DFT results

## wurtzite CdTe
GW (G₀W₀@r²SCAN) results
theoretical least direct gap: 1.86 eV
quasiparticle weight at valence top: 0.77
quasiparticle weight at conduction bottom: 0.80
theoretical band gap with spin-orbit coupling: 1.59 eV
theoretical least direct gap with spin-orbit coupling: 1.59 eV
experiment: CdTe (P63mc): band gap = 1.47 eV (film, UV-Vis absorption)

## Ga₆Ag₂Ca (space group Immm, no. 71)
r2SCAN results
states at the Fermi level per eV per atom of its element (Ca 3d): 0.22
states at the Fermi level per eV per atom of its element (Ag 4d): 0.12
states at the Fermi level per eV per atom of its element (Ga 4s): 0.042
states at the Fermi level per eV per atom of its element (Ga 4p): 0.40